Pb2HfZrO6 (P4/mmm) by SevenNet-l3i5 (machine-learned potential) => arithmetic mean of the Voigt and Reuss shear moduli 77.57 GPa, Young's modulus (Voigt–Reuss–Hill average) 200.2 GPa, elastic stiffness coefficient c11 257.3 GPa, elastic stiffness coefficient c12 133.0 GPa, elastic stiffness coefficient c13 87.40 GPa, elastic stiffness coefficient c33 302.6 GPa
Pt2PdNiSi4 (Pm) by MACE-MPA-0 (machine-learned potential) => arithmetic mean of the Voigt and Reuss shear moduli 67.27 GPa, Young's modulus (Voigt–Reuss–Hill average) 177.4 GPa
In2GaAlO6 (Cm) by MACE-MPA-0+D3(BJ) (machine-learned potential) => arithmetic mean of the Voigt and Reuss shear moduli 48.31 GPa, Young's modulus (Voigt–Reuss–Hill average) 125.6 GPa, polycrystalline Poisson's ratio ν (Hill average) 0.300, polycrystalline longitudinal sound velocity 5.338 km/s, speed of sound (shear waves, polycrystal) 2.852 km/s, Debye temperature from elastic wave velocities 416.5 K
cubic BaNbO3 by PET-OMat-S (machine-learned potential) => arithmetic mean of the Voigt and Reuss shear moduli 84.03 GPa, Young's modulus (Voigt–Reuss–Hill average) 214.6 GPa, elastic stiffness coefficient c11 301.1 GPa, elastic stiffness coefficient c12 89.63 GPa, elastic stiffness coefficient c44 72.04 GPa, polycrystalline Poisson's ratio ν (Hill average) 0.277
InGaAl2O6 (Cm) by MACE-MPA-0 (machine-learned potential) => arithmetic mean of the Voigt and Reuss shear moduli 75.44 GPa, Young's modulus (Voigt–Reuss–Hill average) 191.3 GPa, polycrystalline Poisson's ratio ν (Hill average) 0.268, polycrystalline longitudinal sound velocity 6.956 km/s, speed of sound (shear waves, polycrystal) 3.917 km/s, Debye temperature from elastic wave velocities 578.2 K
cinnabar-type mercury selenide by PBE+D3(BJ) => arithmetic mean of the Voigt and Reuss shear moduli 14.68 GPa, Young's modulus (Voigt–Reuss–Hill average) 37.79 GPa, elastic stiffness coefficient c11 45.87 GPa, elastic stiffness coefficient c12 14.08 GPa, elastic stiffness coefficient c13 23.91 GPa; vs experimental value: HgSe (F-43m): shear modulus = 14.8 GPa (isotropic average of measured elastic constants)
K2IrMoO6 (P4/mmm) by PET-OMat-S (machine-learned potential) => arithmetic mean of the Voigt and Reuss shear moduli 96.19 GPa, Young's modulus (Voigt–Reuss–Hill average) 240.9 GPa, elastic stiffness coefficient c11 303.9 GPa, elastic stiffness coefficient c12 108.7 GPa, elastic stiffness coefficient c13 67.19 GPa, elastic stiffness coefficient c33 366.8 GPa
wurtzite LiF (P63mc) by GGA-PBE => arithmetic mean of the Voigt and Reuss shear moduli 22.01 GPa, Young's modulus (Voigt–Reuss–Hill average) 57.92 GPa, elastic stiffness coefficient c11 83.74 GPa, elastic stiffness coefficient c12 41.66 GPa, elastic stiffness coefficient c13 37.55 GPa; vs experimental value: LiF (Fm-3m): shear modulus = 46 GPa (polycrystal, 298 K), Young's modulus = 91 GPa
Zr3PtS8 (R-3m) by PET-MAD-S 1.6 (machine-learned potential) => arithmetic mean of the Voigt and Reuss shear moduli 24.65 GPa, Young's modulus (Voigt–Reuss–Hill average) 61.81 GPa, elastic stiffness coefficient c11 86.80 GPa, elastic stiffness coefficient c12 25.57 GPa, elastic stiffness coefficient c13 18.49 GPa, elastic stiffness coefficient c33 78.87 GPa
AuAg (R-3m) by PET-OMAD-S (machine-learned potential) => arithmetic mean of the Voigt and Reuss shear moduli 35.05 GPa, Young's modulus (Voigt–Reuss–Hill average) 96.93 GPa, polycrystalline Poisson's ratio ν (Hill average) 0.383, polycrystalline longitudinal sound velocity 3.495 km/s, speed of sound (shear waves, polycrystal) 1.523 km/s, Debye temperature from elastic wave velocities 200.1 K
Pd3Zn3SnGe (Pm) by PET-OMat-S (machine-learned potential) => arithmetic mean of the Voigt and Reuss shear moduli 18.71 GPa, Young's modulus (Voigt–Reuss–Hill average) 52.86 GPa, polycrystalline Poisson's ratio ν (Hill average) 0.413, polycrystalline longitudinal sound velocity 3.715 km/s, speed of sound (shear waves, polycrystal) 1.433 km/s, Debye temperature from elastic wave velocities 191.6 K
Pb2ZnTe3 (I4/mmm) by PET-MAD-S 1.6 (machine-learned potential) => arithmetic mean of the Voigt and Reuss shear moduli 15.97 GPa, Young's modulus (Voigt–Reuss–Hill average) 41.34 GPa, elastic stiffness coefficient c11 54.15 GPa, elastic stiffness coefficient c12 28.48 GPa, elastic stiffness coefficient c13 12.31 GPa, elastic stiffness coefficient c33 88.35 GPa
cubic perovskite calcium stannate by GGA-PBE => arithmetic mean of the Voigt and Reuss shear moduli 82.86 GPa, Young's modulus (Voigt–Reuss–Hill average) 209.5 GPa, elastic stiffness coefficient c11 291.3 GPa, elastic stiffness coefficient c12 76.38 GPa, elastic stiffness coefficient c44 69.58 GPa; vs experimental value: CaSnO3 (Pnma): shear modulus = 89.3 GPa (powder, ultrasonic interferometry)
RuCoIr (P3m1) by MACE-MPA-0 (machine-learned potential) (remark: not the ground state) => arithmetic mean of the Voigt and Reuss shear moduli 167.8 GPa, Young's modulus (Voigt–Reuss–Hill average) 421.2 GPa, elastic stiffness coefficient c11 583.7 GPa, elastic stiffness coefficient c12 199.3 GPa, elastic stiffness coefficient c13 137.1 GPa, elastic stiffness coefficient c33 488.4 GPa
Cu2O (Pn-3m) by RPBE+D3 => arithmetic mean of the Voigt and Reuss shear moduli 5.30 GPa, Young's modulus (Voigt–Reuss–Hill average) 15.61 GPa, elastic stiffness coefficient c11 104.9 GPa, elastic stiffness coefficient c12 97.11 GPa, elastic stiffness coefficient c44 6.50 GPa; vs experimental value: shear modulus = 10.35 GPa (Cu2O type, Hill average from single-crystal elastic constants, ultrasonic pulse), Young's modulus = 30.12 GPa (cuprite, 293 K), C11 = 121 GPa, C12 = 105 GPa, C44 = 13.6 GPa (cuprite, 293 K)
Ta3Mo5 (Pmmm) by PET-MAD-S 1.6 (machine-learned potential) => arithmetic mean of the Voigt and Reuss shear moduli 82.14 GPa, Young's modulus (Voigt–Reuss–Hill average) 213.3 GPa, polycrystalline Poisson's ratio ν (Hill average) 0.298, polycrystalline longitudinal sound velocity 4.713 km/s, speed of sound (shear waves, polycrystal) 2.526 km/s, Debye temperature from elastic wave velocities 330.0 K